trigonal AlGePS [P3m1] by HSE06+D3 => calculated smallest direct gap 2.735 eV
Rb2AcLaSe4 [P2/m], on the lattice of K2AcLaSe4 by DSH => calculated smallest direct gap 3.846 eV
monoclinic Al₃InSb₄ [Cm] by HSE => calculated smallest direct gap 1.618 eV
trigonal Ge₂O₆Sn [P3̄1m] by WC => calculated smallest direct gap 1.338 eV
monoclinic Au₃Br₆CsNa₂ [C2/m] by B1WC => calculated smallest direct gap 4.195 eV
Mg6SeTe5 [R3] by PBE0 => calculated smallest direct gap 3.830 eV
tetragonal AlGaIn₂Sb₄ [P4̄m2] by SCAN0 => calculated smallest direct gap 1.445 eV
BiSbSe2Te [P21/m], at 3 GPa by HSE06+D3(BJ) => calculated smallest direct gap 0.597 eV; vs observed: BiSbSe2Te (tetradymite solid solution, R-3m) at ambient pressure: band gap 0.3 eV (77 K, scanning tunneling spectroscopy)
tetragonal AsB₂Sb [P4̄m2], sheared by +3% between the [100] and [001] axes by DSH => calculated smallest direct gap 1.358 eV
tetragonal GeIn₂MgN₄ [I4̄] by LDA => calculated smallest direct gap 0.900 eV
trigonal carborundum [P3m1], ε_[112̄0] = -1.5%, uniaxial by GGA-PBEsol => calculated smallest direct gap 2.674 eV; vs observed: unstrained SiC (cubic, F-43m): smallest direct gap 6.0 eV (300 K)
orthorhombic AgCsRbSb [Ama2] by MN12-SX => calculated smallest direct gap 1.324 eV
Ge3SeTe2 [P3m1], +2.4% biaxial strain in the (0001) plane by r²SCAN => calculated smallest direct gap 0.796 eV
rhombohedral Al₂B₂GaN₅ [R3m], under biaxial strain of -2.25% in the (0001) plane, other dimensions fixed by HSE => calculated smallest direct gap 4.968 eV
K2CdGeTe4 [I-4] by rMS-RPBEl => calculated smallest direct gap 1.513 eV
FeSi-type GeRu, ε_[110] = +0.5%, uniaxial by B3PW91 (remark: doubtful) => calculated smallest direct gap 1.101 eV; vs observed: unstrained GeRu (B20 cubic, P213): band gap 0.15 eV (ceramic, electrical resistivity)